First-principles data

PET-OMat-S (machine-learned potential) predicts that TaVGe (Imma, #74) has a B0 of 186 GPa.
MACE-MPA-0 (machine-learned potential) predicts that CaIrGa6 (P4/mmm, #123) has a B0 of 67 GPa.
GGA-PBEsol gives Mg3SeTe2 (P-3m1, #164) a B0 of 55 GPa.
r2SCAN meta-GGA predicts that PdCu15 (P-6m2, #187) has a B0 of 163 GPa.
SevenNet-0 (machine-learned potential) gives BaIr2Ga5 (Immm, #71) a B0 of 52 GPa.
GGA-PBEsol predicts that KNbSe2 (P63/mmc, #194) has a B0 of 64 GPa.
rev-vdW-DF2 gives strontium indate (SrIn2O4) (R-3m, #166) (lattice fixed to that of SrBi2O4) (remark: doubtful: a control may not isolate what it is meant to, or may not be quite as described) a B0 of 31 GPa.
MACE-MPA-0 (machine-learned potential) predicts that Ir3NiSi2 (I-42d, #122) has a B0 of 210 GPa.
MACE-MPA-0 (machine-learned potential) predicts that Nb7Sn (I4/mmm) has a B0 of 178 GPa.
PET-OMat-S (machine-learned potential) predicts that Rb2Sc2Bi2S (I4/mmm, #139) has a B0 of 23 GPa.
GGA-PBEsol gives Cs2CdClI3 (Immm, #71) a B0 of 15 GPa.
SevenNet-0 (machine-learned potential) predicts that Co3NiGe4 (C2/m, #12) has a B0 of 128 GPa.
BEEF-vdW predicts that HfMnRhGe (F-43m, #216) has a B0 of 186 GPa.
GGA-PBEsol predicts that HfW3C2N2 (R-3m, #166) (lattice fixed to that of HfTi3C2N2) has a B0 of 398 GPa.
r2SCAN meta-GGA gives C15 LaNi2 (Fd-3m) a B0 of 110 GPa.
PET-OMat-S (machine-learned potential) gives InAlSe2 (P4/mmm, #123) a B0 of 45 GPa.
r2SCAN meta-GGA predicts that Ba2CaSeO6 (Fm-3m, #225) has a B0 of 124 GPa.
HSE06 hybrid DFT predicts that Li4IrO4 (I4/m) (remark: not the ground state) has a B0 of 68 GPa.
HSE06 hybrid DFT predicts that Ba5Mg (C2/m) has a B0 of 9 GPa.
MACE-MPA-0 (machine-learned potential) gives titanium(IV) nitride (Ti3N4) (Pnma, #62) a B0 of 217 GPa. In experiments on Ti3N4 (I-43d), the bulk modulus is 290 GPa (X-ray P-V equation of state in a diamond anvil cell).
GGA-PBEsol gives Nb2ZrTaW4Si4 (Amm2) a B0 of 235 GPa.
r2SCAN meta-GGA gives Ni4Ag5 (I4/mmm, #139) (lattice fixed to that of Ni4Cu5) a B0 of 470 GPa.
GGA-PBEsol gives ScS4 (P4/mcc, #124) a B0 of 53 GPa.
PET-OMat-S (machine-learned potential) gives CoNi5 (Cmmm, #65) a B0 of 197 GPa.
r2SCAN meta-GGA gives IrNi2Cu2Al5 (P4mm) a B0 of 171 GPa.
r2SCAN+rVV10 predicts that SnVPt2Se8 (P2/m, #10) has a B0 of 43 GPa.
GGA-PBEsol gives plutonium monobismuthide (PuBi) (Fm-3m, #225) a B0 of 58 GPa. Measurements on PuBi (Fm-3m) find a bulk modulus of 61 GPa (NaCl type).
PET-OMat-S (machine-learned potential) gives KGeBi (P63mc, #186) a B0 of 21 GPa.
r2SCAN meta-GGA predicts that MgBeSi2P4 (I-4, #82) has a B0 of 89 GPa.
PET-OMat-S (machine-learned potential) predicts that Y3SiN (Pm-3m, #221) has a B0 of 92 GPa.
r2SCAN meta-GGA gives NiPtGe4 (P21212, #18) a B0 of 122 GPa.
MACE-MPA-0 (machine-learned potential) gives V2MoO6 (P-31m, #162) a B0 of 171 GPa.